Computed values

paraelectric lithium tantalate | DFT-PBEsol | cell volume per atom 10.6 A^3/atom; vs experiment: LiTaO3 (R3c): volume = 10.56 Å³/atom (diffraction)
Al1 Cd1 In1 S4, sheet | RPBE+D3 (remark: doubtful) | ionisation energy 5.12 eV
monoclinic Al3 As2 Ga3 P2 Sb2 (Pc), (2+2) SL | hybrid DFT (HSE06) | calculated band-gap energy 0.86 eV
H2CaCdO2Cl2 (P3m1), 1 + 1 superlattice | DFT-PBE | cell volume per atom 16.3 A^3/atom
TiAl (P4/nmm), 2 + 2 superlattice | DFT-PBEsol | theoretical density 3.860 g/cm³ | average nearest-neighbor distance 2.806 Å | lattice constant a 2.806 Å | cell length c 8.176 Å | average distance between Al and its 12 nearest neighbours 2.833 Å | average distance between Ti and its 12 nearest neighbours 2.837 Å; vs experiment: TiAl (P4/mmm): density = 3.8 g/cm³ (given as specific gravity)
3R-ScAgO2 | DFT (r2SCAN) | theoretical density 5.532 g/cm³ | average nearest-neighbor distance 2.086 Å | lattice constant a 3.213 Å | cell length c 18.62 Å | average distance between Sc and its 6 nearest neighbours 2.121 Å; vs experiment: a = 3.211, c = 18.538 Å (3-layer polytype, powder)
ReO3-type tungsten trioxide | LAK (remark: doubtful) | directional harmonic mean hole mass ⟨1/m_h*⟩⁻¹ 1.669 m₀
NaAgO (Pmmm), 1 + 1 superlattice | MACE-MPA-0+D3(BJ) (machine-learned potential) | formation energy -0.84 eV atom⁻¹
MoSe2, sheet | DFT (LDA) | formation energy -0.69 eV atom⁻¹
monoclinic As1 P1 Ta2 (Cm) | WC (remark: doubtful: it includes the strain energy of another functional's geometry) | formation energy -0.78 eV atom⁻¹
orthorhombic Al1 N3 Y2 (Immm) | DFT-PBE | cell volume per atom 12.9 A^3/atom
In1 S1 Sc1 Te2, sheet, bilayer, one layer rotated by 180°, S over deeper-lying Te | PBE+D3(BJ) (remark: doubtful) | ionisation energy 4.93 eV
BiSb (P2/m), 1 + 1 superlattice | DFT (r2SCAN) | cell volume per atom 34.4 A^3/atom
Ba2F2IBr (P4mm), 1 + 1 superlattice | DFT-PBE | static relative permittivity 10.2
trigonal Cd1 Hg1 Te4 Zn2 (P3m1), (1+1) SL | MACE-MPA-0 (machine-learned potential) | cell volume per atom 33.2 A^3/atom
cubic strontium stannate | DFT-PBE | cell volume per atom 13.9 A^3/atom; vs experiment: SrSnO3 (Pnma): volume = 13.07 Å³/atom (diffraction)
tetragonal Au2 K1 Na1 (P4/mmm) | DFT-PBE | formation energy -0.26 eV atom⁻¹
Bi3 N4, sheet | PBE+D3(BJ) | calculated band-gap energy 0.00 eV
In1 Sb1 Se1 Te2, sheet | DFT (r2SCAN) (remark: doubtful) | EA 4.88 eV
orthorhombic K1 La1 O6 Ti2 (Pmm2) | DFT-PBE (remark: doubtful: it includes the strain energy of another functional's geometry) | formation energy -3.02 eV atom⁻¹
hexagonal Co6 Mo1 W1 (P-6m2) | MACE-MPA-0 (machine-learned potential) | formation energy -0.06 eV atom⁻¹
rhombohedral Nb1 S1 Se1 (R3m) | rev-vdW-DF2 | density of states within about 0.4 eV of the Fermi energy 0.702 states/eV per atom
HfSeS (P3m1), 3 + 3 superlattice | HSE06@PBE | calculated band-gap energy 0.98 eV
tetragonal Hg1 In1 Na1 Sr1 (P4/mmm), (2+2) SL | r²SCAN+SOC (remark: doubtful: it includes the strain energy of another functional's geometry) | formation energy -0.40 eV atom⁻¹